Hf3Te2 in I4/mmm
functional: r²SCAN+D3(BJ)
length of lattice vector a: 3.678 angstrom
lattice constant c: 18.21 angstrom
density ρ: 10.66 g cm⁻³
avg. NN distance rNN: 2.933 angstrom
mean nearest-neighbour (NN) distance of tellurium for a coordination number of 5: 2.933 angstrom
experiment: a = 3.684, c = 17.901 Å (cell quoted from ICSD entry 75936)

CdMgSeS in Pmm2
functional: rVV10
remark: without LO-TO splitting
highest phonon wavenumber at q = 0 (without LO–TO splitting): 258 1/cm

Co₆NbTa in Fm3̄m
functional: DFT-r2SCAN
D(E) averaged from about 0.2 eV below to about 0.2 eV above EF: 0.710 states/eV per atom

YAcNa₂S₄ in P2/m, at a pressure of 4.5 GPa
functional: DFT-HSE06
length of lattice vector a: 6.767 angstrom
b: 4.075 angstrom
lattice constant c: 7.093 angstrom
density ρ: 4.440 g cm⁻³
avg. NN distance rNN: 2.787 angstrom
distance from yttrium to the closest atom in its first coordination shell: 2.723 angstrom

Ni₂B in P6₃/mmc
functional: SCAN
E_f: -0.08 eV atom⁻¹
experiment: Ni2B (tetragonal, I4/mcm): formation enthalpy -63.8 kJ/mol (298 K)

CuPN₂ in I4̄2d, biaxial ε∥ = -2.4%, (110) plane
functional: DFT-PBEsol
E(ε) − E(0): 15.33 meV per atom
⟨σ∥⟩ (tension positive): -11.00 GPa

orthorhombic ScGdO₃
functional: MACE-MPA-0 (machine-learned potential)
lowest q = 0 optical phonon frequency ν_opt (minus sign if imaginary): 77.60 1/cm

rhombohedral Al₄C₃, biaxial ε∥ = +1%, (101̄0) plane
functional: optB88-vdW
computed Eg: 1.33 eV
experiment: unstrained Al4C3 (R-3m): band gap 2.3 eV (single crystal, optical absorption)

IrPt3Rh4 in R-3m, at 4.5 GPa
functional: DFT-r2SCAN
remark: without LO-TO splitting
highest phonon wavenumber at q = 0 (without LO–TO splitting): 239 1/cm

Au in Fm-3m, +1% uniaxial strain along [110]
functional: DFT-PBEsol
mean atomic volume: 17.0 Å3/atom
experiment: unstrained Au (Fm-3m): volume 16.96 Å³/atom (diffraction)

Pt₃SSe₂Te₃ in P3m1, +3% strain along [11̄00], no Poisson relaxation
functional: r²SCAN+D3(BJ)
lowest q = 0 optical phonon frequency ν_opt (minus sign if imaginary): 22.09 1/cm

Cd₂SrRb₂S₄ in C2/m
functional: DFT-r2SCAN
static dielectric constant: 9.7

Al₂AsSb in I4̄2d, (001)-plane biaxial strain: +2.4%, cell clamped out of plane
functional: PET-MAD-S 1.6 (machine-learned potential)
E(ε) − E(0): 11.74 meV per atom
⟨σ∥⟩ (tension positive): 2.884 GPa

Zn₂CdSSe₂ in Imm2
functional: PET-OMat-S+D3(BJ) (machine-learned potential)
E_f: -0.67 eV atom⁻¹

Zn₃HgS₂Te₂ in R3m
functional: DFT-PBEsol
G_VRH: 20.69 GPa
aggregate Young's modulus Y (VRH): 55.19 GPa
elastic stiffness constant C11: 83.43 GPa
elastic stiffness constant C12: 37.68 GPa
elastic stiffness constant C13: 37.15 GPa
elastic stiffness constant C33: 110.7 GPa

ZnHgMgSe₃ in P3m1
functional: DFT-HSE06
E_f: -0.84 eV atom⁻¹

Ni₂PtCoAl₈ in C2/m
functional: DFT (LDA)
D(E) averaged from about 0.4 eV below to about 0.4 eV above EF: 0.345 states/eV per atom

Hg₄SeSPo₂ in I4̄
functional: DFT-r2SCAN
density ρ: 8.405 g cm⁻³
avg. NN distance rNN: 2.688 angstrom
length of lattice vector a: 6.426 angstrom
lattice constant c: 12.74 angstrom
⟨d⟩ from the Hg site to its 4 NNs: 2.782 angstrom

Au₃Na₂KSbAs in R3m
functional: N12-SX
computed Eg: 0.38 eV

fcc Al
functional: DFT-r2SCAN
electron-phonon coupling constant λ: 0.391
mean free path of electrons at 300 K: 26.44 nm
experiment: electron–phonon coupling constant 0.38 (by McMillan's formula)

InAsO4 in I41/a
functional: SCAN+rVV10
computed Eg: 2.12 eV

NaIrSSe in R3m
functional: PET-OMAD-S (machine-learned potential)
mean atomic volume: 19.1 Å3/atom

monoclinic wolframite-type WCuO₄, biaxial ε∥ = +1%, (010) plane
functional: PET-OMat-S (machine-learned potential)
remark: not the ground state
lowest q = 0 optical phonon frequency ν_opt (minus sign if imaginary): 86.91 1/cm

AgAuCa₂ in P4/mmm
functional: DFT-PBEsol
D(E) averaged from about 0.2 eV below to about 0.2 eV above EF: 0.685 states/eV per atom
Fermi velocity averaged over the Fermi surface: 6.267 10⁵ m/s
G_VRH: 21.35 GPa
aggregate Young's modulus Y (VRH): 56.08 GPa
elastic stiffness constant C11: 81.14 GPa
elastic stiffness constant C12: 28.95 GPa